Calculations on Sr<sub>6</sub>GeN<sub>2</sub>Se (Pmn2<sub>1</sub>, #31) with HSE06 yield a volume of 27 Å³ per atom.
With r²SCAN+rVV10, we obtain for Li2Cd3GeTe3Se2S (P1) a volume of 27 Å³ per atom.
Calculations on ScTi<sub>2</sub>Ge<sub>2</sub>N<sub>6</sub> (R-3m, #166) with PBEsol yield a volume of 11 Å³ per atom.
Calculations on Ba<sub>2</sub>SrWO<sub>6</sub> (P2<sub>1</sub>/c, #14) with HSE06 yield a volume of 16 Å³ per atom.
Calculations on NaTaO<sub>2</sub> (P-6m2, #187) with r²SCAN yield a volume of 11 Å³ per atom.
Calculations on K<sub>5</sub>Ba<sub>3</sub>O<sub>3</sub> (P4/nmm, #129) with r²SCAN yield a volume of 47 Å³ per atom.
With HSE06, we obtain for KNa<sub>5</sub>V<sub>2</sub>O<sub>2</sub>S<sub>6</sub> (P2<sub>1</sub>, #4) a volume of 22 Å³ per atom.
Calculations on Cs<sub>2</sub>Sc(HPO<sub>3</sub>)<sub>2</sub>Cl (P-3, #147) with r²SCAN yield a volume of 19 Å³ per atom.
With r²SCAN+rVV10, we obtain for Si2OS3 (P-31m) a volume of 21 Å³ per atom.
Calculations on SnC<sub>2</sub>NH<sub>8</sub>I<sub>2</sub>Br (P1, #1) with optB86b-vdW yield a volume of 16 Å³ per atom.
With r²SCAN+U, we obtain for Cu<sub>2</sub>FeRhO<sub>4</sub> (P2/m, #10) a volume of 12 Å³ per atom.
Calculations on PdTe<sub>2</sub> (Pa-3, #205) with r²SCAN yield a volume of 25 Å³ per atom. When PdTe2 (P-3m1) is measured, the volume is 23.90 Å³/atom (113 K, diffraction).
Calculations on PtTe2 (R-3m) with r²SCAN+rVV10 yield a volume of 27 Å³ per atom. Measurements on PtTe2 (P-3m1) find a volume of 24.43 Å³/atom (diffraction).
With r²SCAN, we obtain for Zr<sub>2</sub>RhIrGeTe (Pmm2, #25) a volume of 20 Å³ per atom.
With PBEsol, we obtain for LiGaTi<sub>2</sub>O<sub>6</sub> (Cm, #8) a volume of 11 Å³ per atom.
With r²SCAN, we obtain for CaP4 (P21/c) a volume of 23 Å³ per atom.
With r²SCAN+rVV10, we obtain for SnTa2O6 (P-31m) a volume of 14 Å³ per atom. Experimentally, SnTa2O6 (Cc) has a volume of 12.85 Å³/atom (diffraction).
Calculations on PoTe<sub>2</sub> (P-3m1, #164) with r²SCAN+rVV10 yield a volume of 35 Å³ per atom.
Calculations on AgGaGeSiP<sub>4</sub> (I-4, #82) with r²SCAN+rVV10 yield a volume of 20 Å³ per atom.
With r²SCAN+rVV10, we obtain for PbBiSe<sub>3</sub> (Cm, #8) (spin-unpolarized) a volume of 28 Å³ per atom.
Calculations on Na<sub>2</sub>N (Immm, #71) with optB86b-vdW yield a volume of 24 Å³ per atom.
Calculations on YIrH<sub>6</sub> (R-3m, #166) with r²SCAN yield a volume of 8 Å³ per atom.
Calculations on Nd2AlTiO5N (P21/m) with r²SCAN+rVV10 yield a volume of 11 Å³ per atom.
With vdW-DF3-opt2, we obtain for Ba<sub>3</sub>Rh<sub>3</sub>Al<sub>2</sub> (P-62m, #189) a volume of 27 Å³ per atom.
Calculations on Pa2CoB10 (Pbam) with r²SCAN yield a volume of 10 Å³ per atom.
With r²SCAN, we obtain for HfTa<sub>6</sub>Fe<sub>8</sub>Sb<sub>7</sub> (R3, #146) a volume of 17 Å³ per atom.
With r²SCAN, we obtain for ZnCoS<sub>2</sub> (P-4m2, #115) a volume of 19 Å³ per atom.
Calculations on WO<sub>3</sub> (P31m, #157) with r²SCAN yield a volume of 15 Å³ per atom. Measurements on WO3 (P21/c) find a volume of 13.22 Å³/atom (diffraction).
Calculations on Zn<sub>2</sub>Pt<sub>2</sub>SnO<sub>8</sub> (P-1, #2) (spin-unpolarized) with r²SCAN yield a volume of 12 Å³ per atom.
With PBEsol, we obtain for Hf<sub>2</sub>TiSnB<sub>4</sub> (R-3m, #166) a volume of 12 Å³ per atom.
Calculations on WGeSi (P4/nmm, #129) with PBEsol yield a volume of 15 Å³ per atom.
With r²SCAN+rVV10, we obtain for CaSn<sub>4</sub>Te<sub>5</sub> (Cmmm, #65) a volume of 32 Å³ per atom.